{"formula": "CaInGeH", "sg": "P3m1", "xc": "optB88-vdW", "remark": "without LO-TO splitting", "highest zone-center phonon frequency [cm⁻¹]": 1107}
{"formula": "rhombohedral SnIn2Sb", "sg": "R3m, #160", "xc": "DFT (PBEsol)", "remark": "without LO-TO splitting", "highest zone-center phonon frequency [cm⁻¹]": 119}
{"formula": "Cu2InGaS4", "sg": "I-42m", "xc": "DFT (r2SCAN)", "remark": "without LO-TO splitting", "highest zone-center phonon frequency [cm⁻¹]": 361}
{"formula": "RbBrF2", "sg": "R-3m", "xc": "DFT (r2SCAN)", "remark": "without LO-TO splitting", "highest zone-center phonon frequency [cm⁻¹]": 456}
{"formula": "cubic FeNbV2", "sg": "Fm-3m, #225", "xc": "DFT (r2SCAN)", "remark": "without LO-TO splitting", "highest zone-center phonon frequency [cm⁻¹]": 272}
{"formula": "tetragonal SnSrN2", "sg": "I-42d, #122", "xc": "DFT (r2SCAN)", "remark": "without LO-TO splitting", "highest zone-center phonon frequency [cm⁻¹]": 675}
{"formula": "InAlBP3", "sg": "P3m1", "case": "on the lattice of InAlBAs3", "xc": "DFT-LDA", "remark": "without LO-TO splitting", "highest zone-center phonon frequency [cm⁻¹]": 648}
{"formula": "trigonal ordered Sn0.25Si0.25Ge0.5", "sg": "P3m1, #156", "case": "+3% uniaxial strain along [1-100]", "xc": "PET-OMat-S (machine-learned potential)", "remark": "without LO-TO splitting", "highest zone-center phonon frequency [cm⁻¹]": 368}
{"formula": "Al2TeSe4", "sg": "I4/m", "case": "at 0.5 GPa", "xc": "DFT (r2SCAN)", "remark": "without LO-TO splitting", "highest zone-center phonon frequency [cm⁻¹]": 420}
{"formula": "Na2AuF", "sg": "R-3m", "xc": "hybrid DFT (HSE06)", "remark": "without LO-TO splitting", "highest zone-center phonon frequency [cm⁻¹]": 284}
{"formula": "rhombohedral CsNO3", "sg": "R32, #155", "xc": "vdW-DF-cx", "remark": "without LO-TO splitting", "highest zone-center phonon frequency [cm⁻¹]": 1331}
{"formula": "monoclinic ordered Cs0.5Rb2.5AuBr2", "sg": "C2/m, #12", "xc": "DFT (r2SCAN)", "remark": "without LO-TO splitting", "highest zone-center phonon frequency [cm⁻¹]": 90}
{"formula": "tetragonal RuTi3CN3", "sg": "P4mm, #99", "xc": "DFT (PBEsol)", "remark": "without LO-TO splitting", "highest zone-center phonon frequency [cm⁻¹]": 722}
{"formula": "tetragonal PdTiZr", "sg": "P4/nmm, #129", "case": "+0.8% biaxial strain in the (001) plane", "xc": "MACE-MPA-0 (machine-learned potential)", "remark": "without LO-TO splitting", "highest zone-center phonon frequency [cm⁻¹]": 267}
{"formula": "tetragonal Pt3Nb2", "sg": "I4/mmm, #139", "case": "on the lattice of Hf2Pt3", "xc": "DFT (PBEsol)", "remark": "without LO-TO splitting", "highest zone-center phonon frequency [cm⁻¹]": 196}
{"formula": "NbMoPd", "sg": "P4/nmm", "xc": "hybrid DFT (HSE06)", "remark": "without LO-TO splitting", "highest zone-center phonon frequency [cm⁻¹]": 282}
{"formula": "orthorhombic GaRe5", "sg": "Cmmm, #65", "xc": "DFT (r2SCAN)", "remark": "without LO-TO splitting", "highest zone-center phonon frequency [cm⁻¹]": 216}
{"formula": "tetragonal NiCoLaP2", "sg": "I-4m2, #119", "case": "+2% biaxial strain in the (001) plane", "xc": "DFT (PBEsol)", "remark": "without LO-TO splitting", "highest zone-center phonon frequency [cm⁻¹]": 346}
{"formula": "rhombohedral SnAl2CaO6", "sg": "R3, #146", "xc": "MACE-MPA-0 (machine-learned potential)", "remark": "without LO-TO splitting", "highest zone-center phonon frequency [cm⁻¹]": 694}
{"formula": "tetragonal AlLiS2", "sg": "I-42d, #122", "xc": "DFT (PBEsol)", "remark": "without LO-TO splitting", "highest zone-center phonon frequency [cm⁻¹]": 436}
{"formula": "ilmenite-type NiMnO3", "case": "-3% biaxial strain in the (0001) plane", "xc": "DFT (PBEsol)", "remark": "without LO-TO splitting", "highest zone-center phonon frequency [cm⁻¹]": 663}
{"formula": "orthorhombic Ca2RbCl5", "sg": "Immm, #71", "case": "at 4.5 GPa", "xc": "DFT (r2SCAN)", "remark": "without LO-TO splitting", "highest zone-center phonon frequency [cm⁻¹]": 309}
{"formula": "AlSn3Cu2", "sg": "Fmm2", "xc": "DFT-LDA", "remark": "without LO-TO splitting", "highest zone-center phonon frequency [cm⁻¹]": 179}
{"formula": "Sr3Ga2SnPb", "sg": "Imm2", "xc": "DFT (PBEsol)", "remark": "without LO-TO splitting", "highest zone-center phonon frequency [cm⁻¹]": 248}
{"formula": "tetragonal SnSc2MgN4", "sg": "I-42m, #121", "xc": "PET-OMat-S+D3(BJ) (machine-learned potential)", "remark": "without LO-TO splitting", "highest zone-center phonon frequency [cm⁻¹]": 625}
{"formula": "monoclinic ordered Rb0.5Li0.5O3", "sg": "C2/m, #12", "xc": "DFT (r2SCAN)", "remark": "without LO-TO splitting", "highest zone-center phonon frequency [cm⁻¹]": 1351}
{"formula": "orthorhombic MoP", "sg": "Pnma, #62", "xc": "PET-OMAD-S (machine-learned potential)", "remark": "without LO-TO splitting", "highest zone-center phonon frequency [cm⁻¹]": 418, "experiment": "MoP (P-6m2): highest zone-centre phonon = 409 cm⁻¹ (single crystal, Raman at room temperature)"}
{"formula": "NaSr2CsCl6", "sg": "R3", "xc": "DFT (r2SCAN)", "remark": "without LO-TO splitting", "highest zone-center phonon frequency [cm⁻¹]": 244}
{"formula": "trigonal BaSi2", "sg": "P-3m1", "case": "+1.5% biaxial strain in the (10-10) plane", "xc": "hybrid DFT (HSE06)", "remark": "without LO-TO splitting", "highest zone-center phonon frequency [cm⁻¹]": 408, "experiment": "BaSi2 (orthorhombic, Pnma): highest zone-centre phonon = 486 cm⁻¹ (film, Raman microscopy)"}
{"formula": "tetragonal Al3CuNiPt", "sg": "P4mm, #99", "xc": "hybrid DFT (HSE06)", "remark": "without LO-TO splitting", "highest zone-center phonon frequency [cm⁻¹]": 373}
{"formula": "InGa4BP6", "sg": "P3m1", "xc": "GFN1-xTB (tight binding)", "remark": "without LO-TO splitting", "highest zone-center phonon frequency [cm⁻¹]": 648}
{"formula": "rhombohedral ordered In0.5Al0.5P0.5As0.5", "sg": "R3m, #160", "case": "-0.5% biaxial strain in the (0001) plane", "xc": "DFT (PBEsol)", "remark": "without LO-TO splitting", "highest zone-center phonon frequency [cm⁻¹]": 415}